Simulation summary

formula; symmetry; case; functional; result; measured
NaGeBrF2; P21/m; -; HSE06; computed direct band gap 4.94 eV; -
Ag3InSe2I2; P-4m2; -; HSE06; computed direct band gap 1.14 eV; -
BiGaO3; Cmc2_1; non-spin-polarized; HSE06; "computed direct band gap 4.67 eV; ρ_calc 7.06 g cm⁻³"; -
Li2LaO2(OH); P21/m; -; HSE06; "computed direct band gap 5.33 eV; ρ_calc 3.82 g cm⁻³; energy relative to the most stable decomposition products 44 meV/atom"; -
Na3SbSe3; P2_13; -; HSE06; computed direct band gap 2.79 eV; -
TlPO2F2; I4_1; -; HSE06; computed direct band gap 5.85 eV; -
NaLiCd2Sb2; P3m1; -; HSE06; computed direct band gap 0.50 eV; -
BiTaO4; P-1; -; HSE06; "computed direct band gap 4.27 eV; computed band-gap energy (incl. SOC) 3.86 eV; ρ_calc 9.19 g cm⁻³; energy relative to the most stable decomposition products 12 meV/atom"; "band gap 3.06 eV (powder, UV-vis diffuse reflectance); BiTaO4 (phase not stated): density 9.149 g/cm³ (from XRD lattice parameters)"
SrI2; Pnma; -; HSE06; computed direct band gap 4.78 eV; -
BaCa2Cl6; P-31m; -; HSE06; computed direct band gap 7.03 eV; -
CuSi2P3; Cc; -; HSE06; "computed direct band gap 0.99 eV; ρ_calc 3.28 g cm⁻³; energy relative to the most stable decomposition products -81 meV/atom"; -
NaCuO2; Cmcm; -; HSE06; computed direct band gap 2.88 eV; -
Al3BS6; P1; -; HSE06; "computed direct band gap 4.05 eV; ρ_calc 2.43 g cm⁻³"; -
CsRb(N3)Br; P4/nmm; -; HSE06; computed direct band gap 5.41 eV; -
TiGeO4; P2_1/c; -; HSE06; computed direct band gap 3.22 eV; -
rhombohedral KNbO3; -; -; HSE06; "computed direct band gap 4.87 eV; ρ_calc 4.61 g cm⁻³; energy relative to the most stable decomposition products -54 meV/atom"; KNbO3 (Amm2): density 4.64 g/cm³ (298 K)
RbSeO2F; P21/m; -; HSE06; computed direct band gap 4.97 eV; -
Ca2TiSiO6; P2_1/c; -; HSE06; computed direct band gap 4.44 eV; -
Sr2(BH4)I3; R3m; -; r²SCAN; computed direct band gap 3.86 eV; -
HfNI; R-3m; -; HSE06; computed direct band gap 2.97 eV; -
CsBaInI4; P2_12_12_1; -; r²SCAN; computed direct band gap 3.43 eV; -
LiF; P6_3/mmc; -; r²SCAN; computed direct band gap 10.18 eV; LiF (Fm-3m): band gap 13.6 eV (direct, at zone centre)
ordered MoTe0.5S1.5; P3m1; -; HSE06; computed direct band gap 1.13 eV; -
CsNbWN4; P63; -; r²SCAN; computed direct band gap 1.83 eV; -